We ran DFT (PBEsol) on Ge(Al) (site 2 of 2) in Al2As6GaIn3 [Pm] (1 in every 4 substituted) (remark: doubtful) and found that its substitution energy is 1.37 eV.
When Ga2Ir3La3 [Cmcm] is calculated with r2SCAN+D3(BJ), the formation energy per atom is -0.79 eV per atom.
When neutral C(i) in Cr3V [Cmcm] (32-atom supercell) is calculated with r2SCAN meta-GGA, the DOS within ~0.4 eV of EF is 0.590 states/eV per atom.
We ran r2SCAN+D3(BJ)-ATM on Au2CuSn4 [C2/m] and found that its calculated bandgap energy is 0.00 eV.
When a neutral V vacancy (site 1 of 5) in V11Ir [C2/m] (24-atom cell) is calculated with SOGGA, the DOS within ~0.4 eV of EF is 1.304 states/eV per atom.
We ran HSE06 hybrid DFT on the (10-10) surface of AgAlO2 [P63/mmc] (7.5 Å film) and found that its ⟨dNN⟩ is 1.928 Å, its z_max − z_min of the slab's atomic positions is 7.023 Å and its minimum atomic pair distance r_min is 1.823 Å.
When the (110) surface of V3Ag2 [I4/mmm] (8.5 Å film) is calculated with MACE-MPA-0 (machine-learned potential), the surface energy is 1.51 J/m^2.
When A15 triniobium tin [Pm-3n] is calculated with DFT-LDA, the cell volume per atom is 17.7 Å^3/atom. In the lab, Nb3Sn (Pm-3n) shows a volume of 18.33 Å³/atom (diffraction).
When a neutral In vacancy (9-fold site) in In5Ga2Sn4 [C2/m] (33-atom cell, from the pure elements) is calculated with PET-MAD-S 1.6 (machine-learned potential), the formation energy E_f is 0.30 eV.
When Zr substituting for Hf in Hf2Pd9Sn [P4/mmm] (1 in 4) is calculated with r2SCAN meta-GGA, the DOS within ~0.4 eV of EF is 0.168 states/eV per atom.
When neutral Br(Sb) in Br3Ca3Sb [Pm-3m] (28-atom supercell, elemental reference states) is calculated with PET-OMat-S (machine-learned potential), the formation energy E_f is 0.65 eV.
We ran r2SCAN+D3(BJ) on V substituting for Ti in Sr3TiO5 [I4/mcm] (1 in 4) and found that its net spin magnetisation per cell is 1 μB and its largest on-site spin moment is 0.754 μB.